Computed values

When Nb<sub>2</sub>TiHfN<sub>4</sub> (space group Pmm2, No. 25) ((001) in-plane biaxial strain of -1.5%) is calculated with DFT-PBEsol, the cell volume per atom is 10.3 Å³/atom.

We ran PET-OMat-S (machine-learned potential) on AlGa<sub>6</sub>Sb<sub>7</sub> (space group R3m, No. 160) and found that its arithmetic mean of the Voigt and Reuss shear moduli is 29.95 GPa, its VRH-averaged elastic modulus E is 73.89 GPa, its elastic stiffness constant C<sub>11</sub> is 91.03 GPa, its elastic stiffness constant C<sub>12</sub> is 26.54 GPa, its elastic stiffness constant C<sub>13</sub> is 21.06 GPa and its elastic stiffness constant C<sub>33</sub> is 96.48 GPa.

When PbFeO2 (space group P4/mmm) is calculated with PW91, the ΔE<sub>f</sub> is -0.61 eV per atom.

We ran PBEsol+D3 on Sb<sub>4</sub>S<sub>3</sub>Se<sub>3</sub> (space group Pmc2<sub>1</sub>, No. 26) (+2.4% uniaxial deformation along [001]) and found that its m<sub>e</sub>* is 0.37 m0.

We ran BLYP on Ir<sub>2</sub>GeSi (space group P2<sub>1</sub>, No. 4) (remark: doubtful) and found that its DOS within ~0.2 eV of E<sub>F</sub> is 0.127 states/eV per atom.

When Cd<sub>2</sub>PbSeTe<sub>2</sub> (space group Imm2, No. 44) is calculated with DFT-r2SCAN, the hole effective mass (harmonic mean over directions) is 0.686 m0.

We ran MACE-MPA-0 (machine-learned potential) on CO<sub>2</sub> (space group C2, No. 5) and found that its cell volume per atom is 9.7 Å³/atom. Experimentally, CO2 (Pa-3) has a volume of 14.82 Å³/atom (150 K, diffraction).

We ran DFT (LDA) on WMoN2 (space group Pmm2) (-1% biaxial strain in the (010) plane) and found that its longest center-to-vertex distance in the N coordination polyhedron is 2.187 Å and its perpendicular strain ε<sub>⊥</sub> along the (010) normal is 0.726 %.

We ran DFT (LDA) on TiZrO<sub>4</sub> (space group Cmmm, No. 65) (+3% uniaxial deformation along [001]) and found that its E<sub>strained</sub> − E<sub>unstrained</sub> is 10.79 meV atom⁻¹ and its stress along the uniaxial loading direction (positive for tension) is 10.20 GPa.

When Pd<sub>20</sub>Gd<sub>3</sub>As<sub>6</sub> (space group Fm-3m, No. 225) is calculated with PBE+U, the largest single-site spin moment (m<sub>max</sub>) is 6.900 μB.

We ran DFT-PBEsol on YLuO3 (space group P3m1) (+0.8% uniaxial strain along [0001]) (remark: without LO-TO splitting) and found that its top zone-centre optical mode is 525 cm^-1.

When IrPtCoRu (space group P4mm, No. 99) is calculated with DFT-PBEsol, the magnetic moment is 0.40 μB/atom.